Simulation summary

1. Mg3CuZn2O6 [Cm]: PBEsol mass density 4.275 g/cm³, ⟨dNN⟩ 1.958 Å, lattice parameter a 16.97 Å, b 3.293 Å, lattice constant c 5.048 Å, interaxial angle β in the conventional cell 90.17 degrees
2. TaNiSi [F-43m, No. 216]: LAK near-Fermi-level density of states (DOS, window half-width ≈ 0.2 eV) 0.647 states/eV per atom, Fermi-surface average of vF 4.083 10⁵ m/s
3. ordered PbSnSe₀.₅S₀.₅Te [Pm, No. 6]: PET-OMAD-S (machine-learned potential) volume per atom 29.0 Å^3/atom
4. GeSi₂ [Imma, No. 74], under an applied pressure of 4.5 GPa: GW (G0W0 from PBEsol) calculated E_gap 0.86 eV
5. TaVO₅ [Pmm2, No. 25]: LDA lattice parameter a 3.688 Å, b 6.887 Å, lattice constant c 6.037 Å, mass density 6.756 g/cm³, ⟨dNN⟩ 1.829 Å
6. GaAlNP [Pmm2, No. 25]: PET-OMat-S (machine-learned potential) volume per atom 15.5 Å^3/atom
7. LaBiAl₂O₆ [I-42m, No. 121], -1% strain applied along the [001] axis: SevenNet-0 (machine-learned potential) E_strained − E_unstrained 0.706 meV/atom, stress along the uniaxial loading direction (positive for tension) -2.081 GPa
8. 2H-copper aluminum oxide: r2SCAN relative energy vs. the P3m1 polymorph -486.3 meV/atom
9. MnAgAl₄ [I4/mmm, No. 139]: SevenNet-0 (machine-learned potential) ΔHf -0.06 eV/atom
10. SnSi3O8 [C2/m], +1% biaxial strain in the (100) plane: SevenNet-0 (machine-learned potential) E_strained − E_unstrained 2.699 meV/atom, average in-plane stress (tensile positive) 4.781 GPa
11. ordered Mg₀.₂₅Zn₀.₇₅O [I-42m, No. 121]: TPSS ΔHf -1.75 eV/atom
12. ZrSSe [C2/m]: PBE+D3(BJ) bulk modulus B0 37 GPa
13. ordered W₀.₂₅Mo₀.₇₅S₂ [P-6m2, No. 187], -0.75% strain applied along the [11-20] axis: PBE+D3(BJ) ⟨ε⊥⟩ 0.127 %
14. ordered Sn₀.₅Si₀.₅O₂ [Imm2, No. 44]: SevenNet-0+D3(BJ) (machine-learned potential) lowest zone-centre optic mode frequency (negative when imaginary) -85.13 1/cm
15. GeSi₅ [P2/m, No. 10], under an applied pressure of 2 GPa: GFN1-xTB (tight binding) (remark: without LO-TO splitting) maximum zone-center phonon frequency (no LO-TO splitting) 464 1/cm
16. AuBSe₂ [P3m1, No. 156], -4.5% (0001) biaxial strain: rSCAN near-Fermi-level density of states (DOS, window half-width ≈ 0.2 eV) 0.195 states/eV per atom
17. ordered Sn₀.₂₅Si₀.₂₅Ge₀.₅ [Fmm2, No. 42], +3% (001) biaxial strain: PBEsol largest Si–ligand distance in the first coordination shell 2.588 Å, relative change in the (001) interplanar spacing -2.719 %
18. paraelectric lithium niobate [R-3c, No. 167], +2% strain applied along the [1-100] axis: PBEsol (remark: doubtful) hole conductivity effective mass (directional harmonic mean) 1.813 m_0
19. La₂Sb [I4/mmm, No. 139], -0.8% (001) biaxial strain: PBE near-Fermi-level density of states (DOS, window half-width ≈ 0.2 eV) 1.295 states/eV per atom, E_strained − E_unstrained 1.358 meV/atom, average in-plane stress (tensile positive) -0.797 GPa
20. NbWCr₂N₂ [P4mm, No. 99]: PBE volume per atom 11.0 Å^3/atom
21. Ce₂TiAlO₆ [P4/mmm, No. 123]: PBE total magnetic moment per atom 0.30 μB/atom
22. rutile tin dioxide [P4₂/mnm, No. 136], +3% strain applied along the [001] axis: GW (G0W0 from PBE) calculated min. direct gap 2.141 eV; vs lab value: SnO2 (P42/mnm): band gap 3.6 eV (n-type)
23. ordered GaP₀.₅As₀.₅ [Ima2, No. 46]: GFN1-xTB (tight binding) ΔE vs. P-4m2 order 1.635 meV/atom
24. half-Heusler TiNiSi: r2SCAN calculated min. direct gap 1.574 eV
25. ordered Cs₀.₅K₀.₅Cl [R-3m, No. 166], +1% (0001) biaxial strain: MS2 volume per atom 36.9 Å^3/atom
26. ordered Zr₀.₂₅Ti₀.₇₅Si [P2₁/m, No. 11]: PET-MAD-S 1.6 (machine-learned potential) ΔHf -0.82 eV/atom
27. wurtzite GaAs [P63mc], -1.5% biaxial strain in the (0001) plane: PBEsol volume per atom 22.5 Å^3/atom; vs lab value: unstrained GaAs (F-43m): volume 22.59 Å³/atom (diffraction)
28. NiAs-type vanadium monosulfide [P6₃/mmc, No. 194]: LDA volume per atom 12.5 Å^3/atom; vs lab value: volume 14.21 Å³/atom (diffraction)
29. cesium carbonate [P6₃/mcm, No. 193]: HSE06@PBE calculated E_gap 5.08 eV
30. CdZnSSe [P3m1], +1.5% biaxial strain in the (0001) plane, other dimensions held: PBEsol+D3 hole conductivity effective mass (directional harmonic mean) 0.281 m_0
31. Ga3PAs2 [P3m1]: PET-MAD-S 1.6+D3(BJ) (machine-learned potential) ΔHf -0.46 eV/atom
32. TaNbC [P3m1, No. 156], +4.5% (10-10) biaxial strain: PET-OMat-S (machine-learned potential) E_strained − E_unstrained 68.84 meV/atom, average in-plane stress (tensile positive) 17.16 GPa